| compound | symmetry | system | functional | volume per atom [Å3/atom] | observed |
|---|---|---|---|---|---|
| Ni5SnSb | P4/mmm | - | vdW-DF3-opt1 | 14 | - |
| epsilon1-Cu3Ge | Pmmn | +0.75% biaxial strain in the (001) plane | HSE06 | 13 | - |
| orthorhombic SnSTe | #24 | - | PBEsol | 33 | - |
| MgHgS2 | R-3m | - | SG4 | 24 | - |
| rhombohedral WSTe | #160 | external pressure of 3 GPa | MACE-MPA-0+D3(BJ) (machine-learned potential) | 20 | - |
| triclinic BaBO₃ | #1 | - | HISS | 16 | - |
| tetragonal TiNb₅W₂Al₄ | #107 | - | PBEsol | 16 | - |
| Al3BPAsSb2 | Amm2 | - | HISS | 22 | - |
| SrTiP2O8 | C2/m | - | PBEsol | 13 | SrTiP2O8 (C2/c): volume 12.90 Å³/atom (293 K, diffraction) |
| orthorhombic Ti₃W₅ | #25 | - | PET-OMAD-S (machine-learned potential) | 16 | - |
| trigonal TaMo₃S₄Se₂Te₂ | #156 | - | r2SCAN+D3(BJ) | 21 | - |
| rhombohedral NbW₆ | #166 | - | MACE-MPA-0 (machine-learned potential) | 16 | - |